DFT results

| formula | symmetry | system | theory | remark | formation enthalpy [eV per atom] | experiment |
|---|---|---|---|---|---|---|
| PdNiSi2 | P2_1 | - | GGA-PBEsol | - | -0.44 | - |
| WSeTe | Pm | 2D form, 1-layer | PBE+D3(BJ) | - | -0.19 | - |
| CaSn3Se2S2 | P4/mmm | - | GGA-PBE | - | -0.83 | - |
| SnPbSi3CGe4 | Cm | - | RPBE | doubtful: it includes the strain energy of another functional's geometry | 0.34 | - |
| In2CTe | R3m | - | WC | doubtful: it includes the strain energy of another functional's geometry | 0.50 | - |
| CsZnBP2O8 | P-1 | - | GGA-PBE | doubtful: it includes the strain energy of another functional's geometry | -2.15 | - |
| Pt3Se4Te2 | P3m1 | sheet, 1 layer | LDA | doubtful: it includes the strain energy of another functional's geometry | -0.35 | - |
| In6Te5S | Cm | - | PBE+D3(BJ) | - | -0.31 | - |
| Ru2Si | Pnma | - | r²SCAN | - | -0.40 | - |
| MgZn2O3 | Cm | - | MACE-MPA-0 (machine-learned potential) | - | -1.97 | - |
| Li3Cd | Fm-3m | - | GGA-PBE | doubtful: it includes the strain energy of another functional's geometry | -0.18 | - |
| Mo2SSe3 | C2/m | 2D form, 1-layer | PBE+D3(BJ) | - | -0.66 | - |
| In5N2As3 | R3m | - | r²SCAN | doubtful: it includes the strain energy of another functional's geometry | -0.03 | - |
| YInN2 | P3m1 | - | GGA-PBEsol | - | -0.80 | - |
| hexagonal NiSe | P6_3/mmc | - | r²SCAN | - | -0.27 | NiSe (phase not stated): formation enthalpy -14.1 kcal/mol (298 K) |
| HfIn | Pnma | - | GGA-PBEsol | - | -0.05 | - |
| In4AlP3SbAs | Pm | - | PET-MAD-S 1.6 (machine-learned potential) | - | -0.34 | - |
| alpha-quartz GeO2 | P3_221 | - | LDA | doubtful: it includes the strain energy of another functional's geometry | -1.85 | formation enthalpy -550 kJ/mol (298 K, thermochemical tables) |
| GaAlAsSb | Pm | - | PET-OMat-S (machine-learned potential) | - | -0.25 | - |
| CdMg5O6 | R3 | - | LDA | doubtful: it includes the strain energy of another functional's geometry | -2.62 | - |
| Al4SiO8 | C2/m | - | GGA-PBE | - | -2.92 | - |
| InAlSb2 | I-42d | - | PW91 | doubtful: it includes the strain energy of another functional's geometry | -0.17 | - |
| NbSnS4 | P2/m | - | r2SCAN+D3(BJ)-ATM | - | -0.85 | - |
| Co3Cu2 | P-3m1 | - | MACE-MPA-0 (machine-learned potential) | - | 0.02 | - |